| Formula | Space group | Case | experiment | Theory | Remark | Result |
|---|---|---|---|---|---|---|
| TiV2C2 | R-3m | - | - | PBEsol | - | bulk elastic modulus 239 GPa |
| Al1 Ga1 In1 Sc1 | Pmmm, No. 47 | - | - | r2SCAN | - | atomic volume 18.8 A^3/atom |
| C3IN | P21/m | - | - | r2SCAN+rVV10+SOC | doubtful: it relaxed to a cell whose proportions differ from the given one's by over 8% | ΔHf 0.73 eV/atom |
| Ge1 Si1 Sn1 | P-3m1, No. 164 | +3.6% shear, axes [11-20] and [1-100] | - | r2SCAN | - | lowest ω_opt(Γ) (< 0 if imaginary) 43.50 cm^-1 |
| Al2 N1 P1 | R3m, No. 160 | - | - | vdW-DF-C09 | - | G_Hill 55.28 GPa; Hill-averaged Young's modulus 141.9 GPa; C11 179.6 GPa; C12 60.46 GPa; C13 63.51 GPa; C33 265.4 GPa |
| palladium cobaltate delafossite | - | - | band gap 0 eV (a metal, no gap) | HISS+SOC | - | calculated energy gap 0.00 eV |
| Cu1 Mg4 Zn1 | I422, No. 97 | - | - | PBEsol | - | orientationally averaged unscreened plasma frequency 6.816 eV; ab-plane unscreened plasma frequency 6.934 eV; Drude ħω_p (c-axis component) 6.574 eV; orientationally averaged ρλ figure of merit 11.04 10⁻¹⁶ Ω m²; resistivity–mean free path product in the basal plane 10.70 10⁻¹⁶ Ω m²; (ρλ)_c 11.78 10⁻¹⁶ Ω m² |
| Cr1 Fe4 Pd1 | F-43m, No. 216 | - | - | HSE06 | without LO-TO splitting | highest phonon wavenumber at q = 0 (without LO–TO splitting) 363 cm^-1 |
| ordered In0.5Ga0.5S | P2_1/m, No. 11 | - | - | PBEsol | without LO-TO splitting | highest phonon wavenumber at q = 0 (without LO–TO splitting) 414 cm^-1 |
| AgAlS2 | Pna21 | - | - | HSE06 | - | maximum zone-centre phonon frequency ω_max of the modelled cell 463.7 cm^-1 |
| Al5N4Sb | I-4m2 | - | - | HSE06 | - | atomic volume 13.5 A^3/atom |
| Ta1 Ti1 W6 | P4/mmm, No. 123 | - | - | mBEEF | - | ΔHf -0.09 eV/atom |
| Ba1 C3 Cd2 N6 | C2/m, No. 12 | - | - | MS0 | - | hole effective mass mh* harmonically averaged over directions 0.961 m₀ |
| Al2 Cd2 O5 | R3m, No. 160 | - | - | LAK | doubtful: it includes the strain energy of another functional's geometry | ΔHf -2.20 eV/atom |
| zinc indium selenide | R3m, No. 160 | - | - | r2SCAN+D3(BJ) | - | effective mass of electrons 0.09 m₀ |
| La1 Os1 Si3 | I4mm, No. 107 | ε_biax = -1% in the (001) plane | - | WC | - | DOS within ~0.2 eV of EF 0.371 states/eV per atom |